{"compound": "antifluorite potassium monoxide", "measured": "a = 6.436 Å (anti-fluorite, 298 K), density = 2.32 g/cm³ (cubic, 293 K, listed as specific gravity)", "method": "GGA-PBEsol", "unit cell dimension a [angstrom]": 6.347, "ρ_calc [g/cm^3]": 2.447, "⟨dNN⟩ [angstrom]": 2.748, "average distance d_avg from K to the 4 nearest atoms [angstrom]": 2.748}
{"compound": "AgW3", "space_group": "Pm-3m, #221", "method": "GGA-PBEsol", "unit cell dimension a [angstrom]": 3.969, "ρ_calc [g/cm^3]": 17.51, "⟨dNN⟩ [angstrom]": 2.806}
{"compound": "tetragonal zirconium(II) hydride", "measured": "a = 3.506, c = 4.455 Å (diffraction), density = 5.61 g/cm³ (fct)", "method": "GGA-PBEsol", "unit cell dimension a [angstrom]": 3.516, "c [angstrom]": 4.332, "ρ_calc [g/cm^3]": 5.781, "⟨dNN⟩ [angstrom]": 2.065, "shortest H–neighbor distance in the first coordination shell [angstrom]": 2.065, "distance from hydrogen to the furthest atom in its first coordination sphere [angstrom]": 2.166}
{"compound": "scheelite-type PbWO4", "space_group": "I41/a", "measured": "a = 5.46, c = 12.05 Å (stolzite), density = 8.411 g/cm³ (stolzite, 298 K)", "method": "GGA-PBEsol", "unit cell dimension a [angstrom]": 5.465, "c [angstrom]": 11.91, "ρ_calc [g/cm^3]": 8.499, "⟨dNN⟩ [angstrom]": 1.932, "average distance d_avg from Pb to the 8 nearest atoms [angstrom]": 2.605}
{"compound": "bromellite (beryllium monoxide)", "measured": "a = 2.698 Å, density = 3 g/cm³ (alpha, hexagonal)", "method": "GGA-PBEsol", "unit cell dimension a [angstrom]": 2.695, "c [angstrom]": 4.376, "ρ_calc [g/cm^3]": 3.018, "⟨dNN⟩ [angstrom]": 1.645, "d_min(Be–any atom) [angstrom]": 1.645}
{"compound": "orthorhombic silicon(IV) sulfide", "space_group": "Ibam, #72", "system": "[100] axis strained uniaxially by +3.6%", "measured": "SiS2 (Ibam): a = 5.564 Å (structure determination, on the paper's own axes); unstrained SiS2 (orthorhombic, Ibam): density = 2.02 g/cm³", "method": "PBE+D3(BJ)", "unit cell dimension a [angstrom]": 5.578, "cell length b [angstrom]": 9.248, "c [angstrom]": 5.530, "ρ_calc [g/cm^3]": 2.147, "⟨dNN⟩ [angstrom]": 2.142, "shortest S–neighbor distance in the first coordination shell [angstrom]": 2.142}
{"compound": "hexagonal niobium diboride", "measured": "a = 3.089, c = 3.303 Å (ε, hexagonal), density = 6.98 g/cm³ (hexagonal)", "method": "GGA-PBEsol", "unit cell dimension a [angstrom]": 3.094, "c [angstrom]": 3.291, "ρ_calc [g/cm^3]": 6.970, "⟨dNN⟩ [angstrom]": 2.001, "average distance d_avg from Nb to the 12 nearest atoms [angstrom]": 2.429}
{"compound": "ZnBeS2", "space_group": "P3m1, #156", "system": "(0001)-plane biaxial strain: -1.5%", "method": "GGA-PBEsol", "unit cell dimension a [angstrom]": 3.540, "c [angstrom]": 5.998, "ρ_calc [g/cm^3]": 3.534, "⟨dNN⟩ [angstrom]": 2.144, "shortest Zn–neighbor distance in the first coordination shell [angstrom]": 2.258, "distance from zinc to the furthest atom in its first coordination sphere [angstrom]": 2.294}
{"compound": "FeAs2 (iron diarsenide)", "space_group": "Pnnm, #58", "system": "at 10 gigapascals", "measured": "FeAs2 (Pnnm): a = 5.301, b = 5.986, c = 2.882 Å (diffraction, on the paper's own axes); FeAs2 (loellingite, Pnnm) at ambient pressure: density = 7.4 g/cm³", "method": "GGA-PBEsol", "unit cell dimension a [angstrom]": 5.175, "cell length b [angstrom]": 5.813, "c [angstrom]": 2.774, "ρ_calc [g/cm^3]": 8.185, "⟨dNN⟩ [angstrom]": 2.285, "shortest Fe–neighbor distance in the first coordination shell [angstrom]": 2.285}
{"compound": "indium(II) telluride-II", "system": "at 2 gigapascals", "measured": "InTe (cubic rocksalt, Fm-3m) at ambient pressure: a = 6.18 Å (300 K, powder X-ray diffraction); InTe (tetragonal, I4/mcm) at ambient pressure: density = 6.29 g/cm³", "method": "GGA-PBEsol", "unit cell dimension a [angstrom]": 6.082, "ρ_calc [g/cm^3]": 7.159, "⟨dNN⟩ [angstrom]": 3.041, "shortest In–neighbor distance in the first coordination shell [angstrom]": 3.041, "distance from indium to the furthest atom in its first coordination sphere [angstrom]": 3.041, "relative volume change [%]": -3.640}
{"compound": "cubic boron monoarsenide", "measured": "a = 4.777 Å, density = 5.22 g/cm³ (zincblende, 300 K)", "method": "GGA-PBEsol", "unit cell dimension a [angstrom]": 4.778, "ρ_calc [g/cm^3]": 5.221, "⟨dNN⟩ [angstrom]": 2.069, "average distance d_avg from As to the 4 nearest atoms [angstrom]": 2.069}
{"compound": "GaScN2", "space_group": "R-3m, #166", "method": "GGA-PBEsol", "unit cell dimension a [angstrom]": 3.105, "c [angstrom]": 14.75, "ρ_calc [g/cm^3]": 5.771, "⟨dNN⟩ [angstrom]": 2.162}